Simulation summary

Sc4GeTe4 [C2/m] was studied in HSE06 hybrid DFT, where its computed E_g equals 0.00 eV. the Ag2InGaTe2Se2(101) surface [C2] was studied in r²SCAN+rVV10, where its surface energy per unit area equals 0.42 J/m^2. Within r²SCAN+rVV10, the Ca3Pd2Ga9(001) surface [Immm] is found to have a surface energy per unit area of 1.20 J/m^2. the MoTeSe(0001) surface [P-3m1] was studied in r²SCAN+rVV10, where its IP equals 5.71 eV. the Sc3C(0001) surface [P-3m1] was studied in r²SCAN+rVV10, where its surface energy per unit area equals 1.26 J/m^2. perovskite lanthanum scandium oxide was studied in HSE06, of the electrons alone, at long wavelengths, where its Δn equals 0.039 and its optical index n equals 2.074. Experimentally, LaScO3 (Pnma) has a refractive index of 2.11 (film, ellipsometry at 400 nm). Within HSE06, as a correction to r²SCAN+rVV10, the K2CdO2(100) surface [Pbcn] is found to have a HSE06 ionization potential of 3.73 eV and a depth of the HSE06 conduction band minimum below the vacuum level of 0.95 eV. MgMn2(PO4)2 [P-1] was studied in r²SCAN+U, where its atomic volume equals 12.1 Å³ per atom. Within the study of doping limits (r²SCAN, against HSE06's band edges), Cu4CdZnSn2S8 [P-42m] is found to have a CBM energy minus n-type Fermi-level pinning energy of 0.39 eV and an E_pin(p-type) − E_VBM of 0.24 eV. Within DFT (PBEsol), the ScHf(11-22) surface [P-6m2] is found to have a surface energy per unit area of 1.78 J/m^2. Sr2MgTi3O9 [P4/mmm] was studied in r²SCAN+rVV10, where its magnetization M equals 0.00 Bohr magnetons per atom. Within r2SCAN meta-GGA, La2O [P-3m1] is found to have a crystal density of 6.39 g/cm^3, a cohesive energy (E_coh) of 5.50 eV per atom and a D(E_F) of 0.461 per eV per atom.